Simulation summary

Q: What does r2SCAN+rVV10 give for α-titanium?
A: The v_L is 6.43 km s⁻¹, the transverse speed of sound is 3.42 km s⁻¹ and the T_Debye is 441 K.
Measurements on it find a longitudinal speed of sound of 6021 m/s, or 6.021 km/s (hcp, polycrystal), a transverse speed of sound of 3125 m/s (298 K) and a Debye temperature of 426 K (hexagonal, approximate).

Task: estimate the rVV10 result for Re2P in Pnma, #62.
Answer: formation energy -0.20 eV per atom

Q: What does rVV10 give for Li2SiO3 (lithium metasilicate) in Cmc21, #36?
A: The atomic volume is 10.0 Å³/atom.
When it is measured, the volume is 9.84 Å³/atom (diffraction).

Task: estimate the rev-vdW-DF2 result for YAuGe in P63mc.
Answer: formation energy -0.88 eV per atom

Q: What does SCAN give for antifluorite magnesium plumbide?
A: The theoretical energy gap is 0.00 eV.

Task: estimate the BLYP result for akimotoite (magnesium metasilicate) in R-3, #148.
Answer: unit-cell edge length a 4.809 angstrom and c-axis lattice parameter 13.806 angstrom
As measured, it has a = 4.729, c = 13.561 Å (single crystal, single-crystal X-ray diffraction).

Task: estimate the vdW-DF3-opt2 result for trogtalite (cobalt diselenide).
Answer: atomic volume 16.2 Å³/atom
In the lab, it shows a volume of 16.76 Å³/atom (diffraction).

Q: What does HSEsol give for MAX-phase Ti2GaN?
A: The unit-cell edge length a is 2.957 angstrom and the c-axis lattice parameter is 13.178 angstrom.
In experiments on it, a = 3 Å (hexagonal).

Task: estimate the MS2 result for A15 Cr3Ga in Pm-3n, #223 (remark: in its own antiferromagnetic order).
Answer: magnetic moment 0.00 μB per atom

Q: What does PBE give for alpha-germanium selenide?
A: The formation energy is -0.23 eV per atom.
In the lab, GeSe (Pnma) shows a formation enthalpy of -50.3 kJ/mol (298.15 K).

Q: What does rVV10 give for EuF2 (europium(II) fluoride) in Fm-3m, #225?
A: The atomic volume is 16.5 Å³/atom.
Measurements on it find a volume of 16.23 Å³/atom (diffraction).

Q: What does OFR2 give for zinc-blende aluminum antimonide?
A: The formation energy is -0.22 eV per atom.
Measurements on it find a formation enthalpy of -50.2 kJ/mol, or -0.26 eV/atom (zincblende, 300 K).

Q: What does r2SCAN give for NdPO4 in P21/c?
A: The low-frequency dielectric constant is 10.9.
Measurements on it find a static permittivity of 10.3 (ceramic, microwave frequency).

Q: What does r2SCAN give for orthorhombic calcium zirconate?
A: The compression modulus is 163 GPa.
Measurements on CaZrO3 (Pnma) find a bulk modulus of 154 GPa.

Task: estimate the OFR2 result for α-molybdenum disilicide in I4/mmm, #139.
Answer: isotropic modulus of rigidity 190 GPa, aggregate Young's modulus 442 GPa, effective isotropic Poisson ratio 0.162, C11 412 GPa, C12 117 GPa and C13 94.9 GPa
Measurements on it find a shear modulus of 191 GPa, a Young's modulus of 440 GPa (at room temperature), a Poisson's ratio of 0.15 (single crystal, ultrasonic pulse echo at room temperature), a C11 of 417 GPa, a C12 of 104.2 GPa and a C13 of 83.8 GPa.

Task: estimate the rev-vdW-DF2 result for cubic perovskite CsCaCl3 in Pm-3m.
Answer: theoretical energy gap 5.36 eV